Simulation summary

Formula & Space group & experiment & Functional & Remark & Result \\
\hline
KDP-type AsH$_{6}$NO$_{4}$ & - & a = 7.7, c = 7.716 Å (tetragonal, paraelectric, 293 K) & HSEsol & - & length of lattice vector a 7.450 Å; lattice parameter c 8.087 Å \\
AsRb$_{3}$S$_{11}$Ta$_{2}$ & Cc & - & optB88-vdW & - & length of lattice vector a 14.584 Å; b lattice parameter 12.839 Å; lattice parameter c 9.636 Å; β angle 99.36 deg \\
alpha-AlBO$_{4}$Pb & - & a = 6.921, b = 5.713, c = 8.021 Å (295 K, powder neutron diffraction, on the paper's own axes) & r²SCAN0 & - & length of lattice vector a 7.044 Å; b lattice parameter 5.706 Å; lattice parameter c 7.953 Å \\
apatite Ca$_{5}$FO$_{12}$P$_{3}$ & - & volume 12.47 Å³/atom (diffraction) & HSE06+D3 & - & mean atomic volume 12 Å3/atom \\
Sc-Co compound Sc$_{2}$Co & I4/mcm & volume 19.04 Å³/atom (diffraction) & revPBE & - & mean atomic volume 19 Å3/atom \\
B$_{2}$O$_{10}$Pb$_{4}$S & P2$_{1}$/c & - & LAK & - & heat of formation -1.9 eV per atom \\
thallium mercury sulfide (Tl$_{2}$Hg$_{3}$S$_{4}$) & C2/c & - & r²SCAN+rVV10 & - & energy required to separate the solid into free neutral atoms 2.45 eV per atom \\
wurtz-stannite AgCd$_{2}$GaS$_{4}$ & - & optical gap 2.15 eV (orthorhombic, 300 K) & AM05 & - & calculated band-gap energy 1.1 eV \\
β-Ga$_{2}$O$_{3}$ & C2/m & smallest direct gap 4.9 eV (β, ARPES) & optB86b-vdW & - & calculated minimum direct band gap 2.18 eV \\
rocksalt SYb & Fm$\bar{3}$m & zone-centre TO phonon 203 cm⁻¹ (77 K, IR) & rVV10 & without LO-TO splitting & maximum zone-center phonon frequency (no LO-TO splitting) 217 cm^-1 \\
molybdenum iodide (MoI$_{2}$) & Cmce & volume 34.64 Å³/atom (diffraction) & OFR2 & - & mean atomic volume 36 Å3/atom \\
spinel MnFe2O4 & Fd-3m & MnFe2O4 (Fd-3m): optical gap 1.5 eV (nanostructure, 6 nm, diffuse reflectance) & rev-vdW-DF2 & - & calculated band-gap energy 0.0 eV \\
KSbSe$_{2}$ & P$\bar{1}$ & - & LAK & it relaxed far from the starting structure & calculated minimum direct band gap 1.50 eV \\
mercury telluride (HgTe) & F$\bar{4}$3m & HgTe (zinc blende, F-43m): highest zone-centre phonon 116 cm⁻¹ (film, 1.5 K, resonant Raman scattering) & r²SCAN+rVV10 & without LO-TO splitting & maximum zone-center phonon frequency (no LO-TO splitting) 106 cm^-1 \\
K3Cr2P3S12 & P21/c & volume 26.15 Å³/atom (diffraction) & RPBE & it relaxed far from the starting structure & mean atomic volume 32 Å3/atom \\
MoBr3 & Pmmn & - & DFT-LDA & - & spin magnetic moment of Mo 0.00 μ_B \\